## U3Si2C2 (space group I4/mmm, #139)
HISS results
magnetic moment: 0.79 μB/atom

## Fe2TlTe3 (space group Cmcm), spins parallel
AM05 results
magnetic moment: 0.59 μB/atom

## Fe2AlB2 MAB phase, strained +1.8% in shear between [100] and [001]
GGA-PBEsol results
magnetic moment: 0.47 μB/atom
experimental value: unstrained Fe2AlB2 (Cmmm): saturation moment per atom = 0.48 μB (2 K, saturation magnetisation)

## CrBrI2 (space group Cmcm, #63)
r²SCAN results
remark: not the ground state
magnetic moment: 0.75 μB/atom

## CsTiI3 (space group P63/mmc, #194), -1% (10-10) biaxial strain
LDA results
magnetic moment: 0.27 μB/atom

## FeCoNi2 (space group Pmm2, #25)
GGA-PBEsol results
magnetic moment: 1.36 μB/atom

## NaNdO2 (space group R-3m, #166), pressurized to 9 GPa
HSE06 results
magnetic moment: 0.75 μB/atom

## MnIrNiAl (space group Pmmm, #47)
LDA results
magnetic moment: 1.04 μB/atom

## VCuCd2 (space group P4/mmm)
LAK results
magnetic moment: 0.00 μB/atom

## FeRhAu (space group P4/nmm)
LDA (VWN) results
magnetic moment: 0.93 μB/atom

## MoO2 (space group C2/m, #12)
BLYP results
magnetic moment: 0.66 μB/atom

## Cr3Rh13 (space group Amm2, #38), pressurized to 8 GPa
r²SCAN results
magnetic moment: 0.29 μB/atom

## Co2Cu3In5 (space group P3m1, #156)
r²SCAN results
magnetic moment: 0.29 μB/atom

## MnFe6Pt (space group Pmm2, #25)
BEEF-vdW results
magnetic moment: 2.37 μB/atom

## K2VBr6 (space group Fm-3m, #225), AFM, alternating (111) planes
r²SCAN results
magnetic moment: 0.00 μB/atom

## V4Pd4AgAu3 (space group C2, #5), under biaxial strain of +1% in the (001) plane, other dimensions fixed
r²SCAN results
magnetic moment: 0.61 μB/atom

## Zr4WMn5 (space group P4/mmm, #123), in the unit cell of Ti4WMn5
WC results
magnetic moment: 0.05 μB/atom

## CoCu3 (space group Cmmm), on the lattice of CoPt3
HSE06 results
magnetic moment: 0.59 μB/atom

## HoCo3B2 (space group P6/mmm, #191)
GGA-PBEsol results
magnetic moment: 0.68 μB/atom
experimental value: saturation moment per atom = 1.627 μB (magnetization at 4.2 K up to 7 T)

## Fe8Au (space group Immm, #71), FM ordering
GGA-PBEsol results
magnetic moment: 2.24 μB/atom

## NiMoO3 (space group R-3, #148)
GAM results
magnetic moment: 0.21 μB/atom

## Na2FeGeS4 (space group C2, #5), UUD spin structure
GGA-PBEsol results
magnetic moment: 0.17 μB/atom

## Fe3Al (space group I4/mmm, #139), -3% (001) biaxial strain
r2SCAN+SOC results
magnetic moment: 1.77 μB/atom
experimental value: unstrained Fe3Al (Fm-3m): saturation moment per atom = 1.3 μB

## VCu7 (space group Fm-3m, #225)
GGA-PBEsol results
magnetic moment: 0.35 μB/atom